crystal & space group & case & method & result & expt. \\
\hline
CsCl-type TaMo & - & (1+1) SL & GGA-PBE & N(E) within ~0.4 eV of E_F 0.715 states/eV per atom; Drude ħω_p (rms average over x, y and z) 8.143 eV; ρ × λ (directional average) 6.716 10⁻¹⁶ Ω m² & - \\
ordered In0.5Al0.5Sb0.25As0.25P0.5 & Pmm2 & (3+3) SL & DFT-LDA & cell volume per atom 24.9 Å^3/atom & - \\
BaAuBi & P63/mmc & - & PET-OMAD-S (machine-learned potential) & elastic stiffness coefficient c44 19.96 GPa; VRH Poisson's ratio 0.268; v_L (polycrystal) 2.750 km/s; transverse elastic wave velocity in the polycrystal 1.548 km/s; elastic Debye temperature θ_D 161.8 K & - \\
YLuO3 & P3m1 & 1 + 1 superlattice & MACE-MPA-0 (machine-learned potential) & G_VRH 49.02 GPa; Young's modulus (Voigt–Reuss–Hill average) 133.1 GPa; highest zone-center phonon frequency of the computed cell 493.3 cm-1; VRH Poisson's ratio 0.357; v_L (polycrystal) 5.316 km/s; transverse elastic wave velocity in the polycrystal 2.506 km/s & - \\
SnSSe & - & ultrathin sheet, bilayer, one layer rotated by 180°, Se directly above Se & PBE0@PBE & computed band gap E_g 2.20 eV & - \\
GaSe & - & sheet, two layers, turned 180°, Se over a hollow & revPBE+D3(BJ) & ionisation energy 5.37 eV & - \\
lead bromide & - & ultrathin sheet, parallel-stacked bilayer, Br on top of Pb & rev-vdW-DF2 & lattice parameter a 4.405 Å; mean nearest-neighbor separation 3.057 Å; vertical height h between the lowest and highest atoms 9.745 Å; interlayer separation d (center to center) 6.349 Å & - \\
AlAg & P4/nmm & - & GGA-PBEsol & cell volume per atom 16.2 Å^3/atom & AlAg (R-3m): volume 17.18 Å³/atom (diffraction) \\
TiNbCuRuAl4 & P-4m2 & (2+2) SL & GGA-PBE & cell volume per atom 15.2 Å^3/atom & - \\
SnPbSi2Ge4 & P3m1 & 1 + 1 superlattice & GFN1-xTB (tight binding) & elastic stiffness coefficient c44 17.75 GPa & - \\
titanium orthosilicate & Cmmm & - & r²SCAN & hole effective mass m_h* harmonically averaged over directions 1.839 m₀ & - \\
molybdenum disulfide & - & ultrathin sheet, double layer, interlayer rotation 180°, S at the Mo top site & LDA (VWN) & computed band gap E_g 1.14 eV & - \\
ordered NiPtGe0.5Si1.5 & Pm & (1+1) SL & GGA-PBEsol & N(E) within ~0.4 eV of E_F 0.324 states/eV per atom & - \\
ZrTe2 & - & sheet, two layers, parallel, Te over a deeper Te & optB88-vdW & N(E) within ~0.2 eV of E_F 0.300 states/eV per atom & - \\
HfVO4 & P-42_1m & (2+2) SL & GGA-PBEsol & net magnetization 0.17 Bohr magnetons per atom & - \\
YAl2SiGe & P-3m1 & (2+2) SL & PET-OMat-S (machine-learned potential) & ΔE_f -0.40 eV atom⁻¹ & - \\